DFT results

[DFT-PBEsol] YGdCuO4 (Cmcm): density of states within about 0.4 eV of the Fermi energy = 0.126 states/eV per atom, DOS spin polarization near EF = 12.27 %, largest on-site spin moment = 6.767 Bohr magnetons
[DFT-PBE] PbHgSeTe (R3m) (remark: doubtful: it includes the strain energy of another functional's geometry): heat of formation = -0.22 eV atom⁻¹
[PBE+U] KCdFeF6 (Imma): atomic volume = 17.1 Å³/atom
[DFT-PBEsol] InGaAlP3 (P3m1), -1% equibiaxial strain in (10-10): unit cell dimension c = 19.22 Å, ρ_calc = 3.897 g/cc, mean NN distance = 2.371 Å, smallest first-neighbour distance of indium = 2.472 Å, longest In bond length in the first coordination shell = 2.526 Å, out-of-plane strain normal to (10-10) = 0.712 %
[PET-MAD-S 1.6 (machine-learned potential)] SnPbSi (P3m1): heat of formation = 0.34 eV atom⁻¹
[DFT-PBEsol] β-CoGa: density of states within about 0.2 eV of the Fermi energy = 0.630 states/eV per atom, ⟨vF⟩ = 2.510 10⁵ m/s, directionally averaged bare plasma frequency = 4.103 eV, orientation-averaged ρλ product = 14.16 10⁻¹⁶ Ω m²
[DFT-r2SCAN] ordered In0.5Ga0.5N (P3m1), -1.5% equibiaxial strain in (11-20): orientationally averaged effective hole mass (harmonic average) = 0.263 m₀, strain energy Es = 5.525 meV atom⁻¹, mean in-plane stress σ∥ (positive = tensile) = -4.510 GPa
[DFT-PBEsol] Cr2Te3 (R-3): total magnetic moment per atom = 0.02 Bohr magnetons per atom [measured: CrTe1.5 (alloy, P-31c): saturation moment per atom 0.72 μB (5 K, magnetisation isotherm)]
[rev-vdW-DF2] HfZr3O8 (P-4m2), +1.6% biaxial strain in the (001) plane, other dimensions held: strain energy Es = 9.491 meV atom⁻¹, mean in-plane stress σ∥ (positive = tensile) = 8.812 GPa
[rev-vdW-DF2] ordered W0.5Mo0.5Se0.5TeS0.5 (P3m1): cell length a = 3.383 Å, unit cell dimension c = 13.32 Å, ρ_calc = 8.129 g/cc, mean NN distance = 2.573 Å, smallest first-neighbour distance of selenium = 2.552 Å, longest Se bond length in the first coordination shell = 2.552 Å
[LAK] PbSn3O8 (Cmmm) (remark: doubtful: it includes the strain energy of another functional's geometry): heat of formation = -1.74 eV atom⁻¹
[WC] manganese(II) chromite (I41md), +3% equibiaxial strain in (100): calculated min. direct gap = 1.134 eV [measured: unstrained MnCr2O4 (Fd-3m): band gap 2.5 eV (single crystal, 10 K, optical conductivity onset from reflectivity)]
[LAK] Pd4GeSi3 (Pm), +1.2% biaxial strain in the (001) plane: calculated energy gap = 0.00 eV
[PET-OMat-S (machine-learned potential)] ordered GaSb0.8As0.2 (R3m): second-order elastic constant C44 = 26.06 GPa, Voigt-Reuss-Hill Poisson ratio ν_VRH = 0.237, Vickers hardness (empirical model) = 4.461 GPa, vL (polycrystal) = 4.039 km/s, polycrystalline transverse sound velocity = 2.371 km/s, θD from the mean sound velocity = 255.4 K
[PET-OMat-S+D3(BJ) (machine-learned potential)] wurtzite CdTe (P63mc), at 0.5 GPa (remark: without LO-TO splitting): top zone-centre optical mode = 151 cm-1 [measured: CdTe (F-43m) at ambient pressure: highest zone-centre phonon 141 cm⁻¹ (Raman scattering)]
[rev-vdW-DF2] zinc blende gallium mononitride, biaxially strained by +3% in the (110) plane, cell otherwise fixed: electron band mass = 0.10 m₀ [measured: unstrained GaN (zincblende, F-43m): electron mass 0.15 m_e (band edge)]
[PET-OMat-S (machine-learned potential)] Mg4WSiO8 (P3m1): atomic volume = 11.7 Å³/atom
[PBE+D3(BJ)] elemental selenium (R-3m), under 1 GPa: ρ_calc = 6.120 g/cc, mean NN distance = 2.777 Å, smallest separation between any selenium atom and another atom = 2.777 Å [measured: Se (hexagonal (metallic), P3121) at ambient pressure: density 4.79 g/cm³]
[PW91] ordered Hf0.5Zr0.5S2 (Pmmn) (remark: doubtful: it includes the strain energy of another functional's geometry): heat of formation = -1.35 eV atom⁻¹
[DFT-r2SCAN] RhCu (Pm-3m): total magnetic moment per atom = 0.58 Bohr magnetons per atom
[PBE+D3(BJ)] 4H-SnS2 (P63mc): lowest optical-branch frequency at the BZ center (negative for an imaginary mode) = 29.68 cm-1, ⟨ε∞⟩ = 7.888, long-wavelength refractive index n∞ averaged over polarisation directions = 2.808 [measured: SnS2 (CdI2 type, P-3m1): refractive index 2.72 (single crystal, at 2100 nm, in the basal plane, 300 K, reflectivity); SnS2 (P-3m1): electronic permittivity 7.6 (in the basal plane)]
[DFT-PBEsol] Te2V2O9 (Fdd2), -1.5% equibiaxial strain in (001): calculated min. direct gap = 2.079 eV [measured: unstrained Te2V2O9 (Fdd2): band gap 2.0 eV (single crystal, absorption edge)]
[r2SCAN+rVV10] In2Ga6Se5S3 (P3m1), at 1 GPa: calculated min. direct gap = 1.175 eV
[DFT-r2SCAN] MgCo6Ge6 (P6/mmm), +1.2% uniaxial strain parallel to [11-20]: cell length a = 5.021 Å, unit cell dimension c = 7.595 Å, ρ_calc = 8.087 g/cc, mean NN distance = 2.415 Å, smallest first-neighbour distance of magnesium = 2.561 Å, longest Mg bond length in the first coordination shell = 3.174 Å [measured: unstrained MgCo6Ge6 (P6/mmm): a = 5.071, c = 7.745 Å (diffraction)]